We ran DFT-LDA on TaNTe (space group No. 166) (remark: doubtful: it includes the strain energy of another functional's geometry) and found that its enthalpy of formation is -0.95 eV/atom.
When VFeCoSi (space group F-43m) is calculated with PBEsol+SOC, the N(E) within ~0.2 eV of EF is 0.562 states/eV per atom, the largest single-site spin moment (m_max) is 1.035 μ_B and the maximum on-site orbital magnetic moment (absolute value) is 0.024 μ_B.
When GaB3N3P (space group R3m) is calculated with GFN1-xTB (tight binding), the calculated band-gap energy is 0.83 eV.
When CsRb₂AgF₄ (space group No. 44) is calculated with HSE06 hybrid DFT (remark: doubtful: it includes the strain energy of another functional's geometry), the energy relative to the composition-weighted average of Cs₃AgF₄ and Rb₃AgF₄ in their Immm forms is 12.99 meV atom⁻¹.
When TiTaMoRu3 (space group P3m1) is calculated with r2SCAN meta-GGA, the enthalpy of formation is -0.28 eV/atom.
When BaZrAs2 (space group P63/mmc) is calculated with PET-OMat-S (machine-learned potential), the bulk elastic modulus is 62 GPa.
When GeO₂ (germanium oxide) (space group No. 141) is calculated with MS-PBEl, the enthalpy of formation is -1.53 eV/atom. In the lab, GeO2 (phase not stated) shows a formation enthalpy of -580 kJ/mol (298 K).
We ran DFT (PBEsol) on TiNb2Au9 (space group P-3m1) and found that its bulk elastic modulus is 165 GPa.
We ran HSE06 hybrid DFT on PbSi2Ge2 (space group Cm) and found that its volume per atom is 24.6 Å3/atom.
We ran HSE06 hybrid DFT on In2Ga3N5 (space group R3m) and found that its volume per atom is 13.0 Å3/atom.
When BeHgZn₂S₄ (space group No. 160) (ε_[11̄00] = -0.75%, uniaxial) is calculated with DFT (PBEsol), the volume per atom is 19.2 Å3/atom.
We ran DFT (PBEsol) on AlCuN (space group No. 129) (at 12 GPa) and found that its N(E) within ~0.2 eV of EF is 0.096 states/eV per atom.
When IrGe (space group P213) is calculated with MACE-MPA-0 (machine-learned potential), the volume per atom is 14.7 Å3/atom. Measurements on IrGe (Pnma) find a volume of 15.37 Å³/atom (diffraction).
We ran SevenNet-l3i5 (machine-learned potential) on Mg3TaNb2Pt6 (space group Cmmm) and found that its enthalpy of formation is -0.73 eV/atom.
We ran HSE06+BSE on LiO (dilithium peroxide) (space group No. 136) (at 12 GPa) and found that its exciton binding energy (lowest direct state) is 3.574 eV and its photon energy of the first optically allowed exciton resonance is 4.930 eV.
We ran DSH on Rb₂InSbTe₄ (space group No. 10) and found that its calculated band-gap energy is 1.03 eV.
When Ti3Mo2Pt (space group P4/mmm) (at 6 GPa) is calculated with r2SCAN meta-GGA, the N(E) within ~0.2 eV of EF is 0.939 states/eV per atom.
We ran HSE06 hybrid DFT on Al2SSe2 (space group Imm2) and found that its calculated band-gap energy is 3.30 eV.
When Au₂CdHfSe₂Te₂ (space group No. 42) is calculated with MACE-MPA-0 (machine-learned potential), the volume per atom is 31.0 Å3/atom.
We ran r2SCAN meta-GGA on YHSSe (space group P21/m) and found that its me* is 1.07 mₑ.
When MgCd₃F₈ (space group No. 71) is calculated with r2SCAN meta-GGA (remark: without LO-TO splitting), the maximum zone-center phonon frequency (no LO-TO splitting) is 489 cm-1.
When TaNb2B6 (space group R-3m) is calculated with HSE06 hybrid DFT, the N(E) within ~0.2 eV of EF is 0.289 states/eV per atom, the isotropic shear modulus μ (Hill approximation) is 225.3 GPa, the modulus of elasticity (Hill average) is 545.7 GPa, the elastic stiffness c11 is 647.1 GPa, the elastic stiffness c12 is 127.9 GPa and the elastic stiffness c13 is 201.4 GPa.
We ran DFT (PBEsol) on PdGe (palladium monogermanide) (space group No. 166) and found that its enthalpy of formation is -0.29 eV/atom.
We ran DFT (PBEsol) on PdIr₇Si₄ (space group No. 121) and found that its minimum optical phonon frequency ω_min at the Γ point (imaginary modes negative) is 96.56 cm-1.
We ran DD-RSH-CAM on NaYAs₂O₇ (space group No. 5) and found that its calculated smallest direct gap is 8.407 eV.
We ran rev-vdW-DF2 on Fe₅Ni (space group No. 123) (remark: not the ground state) and found that its magnetic moment per atom is 2.13 μB/atom.
When La2GeMoO8 (space group I-4) is calculated with HSE06 hybrid DFT, the volume per atom is 13.6 Å3/atom.
We ran HSE06 hybrid DFT on PtAu₅ (space group No. 65) ((100)-plane biaxial strain: -1.2%) and found that its calculated band-gap energy is 0.00 eV.
When zinc aluminate spinel (ε_[110] = -1.5%, uniaxial) is calculated with rigid-ion Morse (force field), the minimum optical phonon frequency ω_min at the Γ point (imaginary modes negative) is 191.2 cm-1.
We ran PET-OMat-S (machine-learned potential) on In₄GaP₂As₃ (space group No. 160) and found that its volume per atom is 27.2 Å3/atom.
We ran PET-OMat-S (machine-learned potential) on TiV2Ru (space group F-43m) (at 9 GPa) and found that its minimum optical phonon frequency ω_min at the Γ point (imaginary modes negative) is 224.5 cm-1.
We ran PBEsol+U on AgCuZnSiSe4 (space group I-4) and found that its calculated smallest direct gap is 0.549 eV.